We ran PBEsol+U on the (10-11) surface plane of rhombohedral strontium titanium trioxide (SrTiO3) (R-3) (17.8 Å film) and found that its E_vac − E_VBM is 4.17 eV. Measurements on SrTiO3 (cubic perovskite, Pm-3m) find an ionisation energy of 7.5 eV ((001) face, photoelectron spectroscopy). When the (110) surface plane of monoclinic Ca2Ni3O8 (C2/m) (5.0 Å film) is calculated with BEEF-vdW, the E_vac − E_VBM is 5.29 eV. We ran hybrid DFT (HSE06) on the (110) surface plane of monoclinic Ca2Hf3O8 (C2/m) (10.9 Å film) and found that its E_vac − E_VBM is 6.93 eV. We ran hybrid DFT (HSE06) on the (100) surface of Cd2Zn3S5 (C2) (17.6 Å film) and found that its E_vac − E_VBM is 6.28 eV. When the (100) surface plane of monoclinic Cu2InGaSe2Te2 (C2) (11.8 Å film) is calculated with PBEsol+D3, the E_vac − E_VBM is 4.65 eV. When the (100) surface plane of tetragonal InAlS2 (I4/mcm) (7.8 Å film) is calculated with hybrid DFT (HSE06), the E_vac − E_VBM is 5.35 eV. When the (11-20) surface plane of trigonal InAlNSb (P3m1) (3.9 Å film) is calculated with hybrid DFT (HSE06) (remark: doubtful: this k-mesh is coarse for a metal), the E_vac − E_VBM is 5.61 eV. When the (110) surface plane of tetragonal Li2BrI (I-42d) (4.3 Å film) is calculated with DFT-LDA, the E_vac − E_VBM is 7.09 eV. When the (010) surface of GaAl4PAs4 (Cm) (8.0 Å film) is calculated with HISS, the E_vac − E_VBM is 6.15 eV. When the (100) surface plane of orthorhombic Rb2KOCl (Cmcm) (4.1 Å film) is calculated with AM05 (remark: doubtful: the pseudopotential, basis or grid may have caused an error), the E_vac − E_VBM is 1.31 eV. When the (100) surface of Ba2MgBi2 (Cmc21) (9.9 Å film) is calculated with DFT (r2SCAN), the E_vac − E_VBM is 3.50 eV. When a slab model of the (110) surface of Ga2PAs (about 10 Å thick) is calculated with SOGGA, the E_vac − E_VBM is 4.76 eV.